DFT results

compound & symmetry & case & theory & result & experiment \\
\hline
ZrO2 & Pca21, orthorhombic & biaxial ε_∥ = +1%, (001) plane & DFT (r2SCAN) & average volume per atom 11.6 Å³ per atom & unstrained ZrO2 (Pca21): volume 11.28 Å³/atom (diffraction) \\
GaAlAs2 & P3m1, trigonal & - & PET-MAD-S 1.6+D3(BJ) (machine-learned potential) & average volume per atom 22.5 Å³ per atom & - \\
RbTlBr4 & P21/c & - & PET-OMat-S (machine-learned potential) & enthalpy of formation -1.04 eV/atom & - \\
TaNbAl6 & P4/mmm, tetragonal & biaxial ε_∥ = +0.5%, (001) plane & MACE-MPA-0 (machine-learned potential) & energy relative to the unstrained structure 0.910 meV per atom; average in-plane stress (tensile positive) 1.875 GPa & - \\